Simulation summary

AlIn3Sc4N8 (space group Pm) by MACE-MPA-0 (machine-learned potential) => volume 12 Å3/atom
VAlZn4O8 (space group P2/m) by DFT (PBE) => volume 10 Å3/atom
w-BN (space group P6_3mc), [0001] axis strained uniaxially by +1% by vdW-DF-cx => volume 6 Å3/atom [measured: unstrained BN (F-43m): volume 5.91 Å³/atom (diffraction)]
VLiCl4 (space group I4_1md) by DFT (PBEsol) => volume 20 Å3/atom
NiFe2 (space group P-3m1), +0.75% (10-10) biaxial strain by DFT (PBEsol) => volume 11 Å3/atom
ZnCdMgO3 (space group P3m1), [0001] axis strained uniaxially by +4.5% by revPBE+D3 => volume 14 Å3/atom
Mg3S2Se (space group P-6m2) by DFT (PBEsol) => volume 19 Å3/atom
Ba3Ti2SnO9 (space group Cmmm), +2% biaxial strain in the (001) plane by DFT (PBE) => volume 14 Å3/atom
AlN (space group Fm-3m), -1.6% biaxial strain in the (111) plane by r2SCAN meta-GGA => volume 8 Å3/atom [measured: unstrained AlN (P63mc): volume 10.43 Å³/atom (diffraction)]
ZrPbO3 (space group Amm2) by PET-MAD-S 1.6 (machine-learned potential) => volume 15 Å3/atom [measured: volume 14.36 Å³/atom (diffraction)]
Ti2ZrBa3O9 (space group Cmmm) by rigid-ion Morse (force field) => volume 13 Å3/atom
GaSc2YN4 (space group I4/mmm), -2% (100) biaxial strain by SevenNet-l3i5 (machine-learned potential) => volume 12 Å3/atom
Mo4S5Se3 (space group Cm) by PBE+D3(BJ) => volume 18 Å3/atom
rocksalt CaS by DFT (PBEsol) => volume 22 Å3/atom [measured: volume 23.03 Å³/atom (diffraction)]
Zr3C2 (space group P6_3/mmc) by PET-OMat-S (machine-learned potential) => volume 16 Å3/atom
Ni3Cs2P2I2 (space group Fmm2), at 1 GPa by DFT (PBEsol) => volume 27 Å3/atom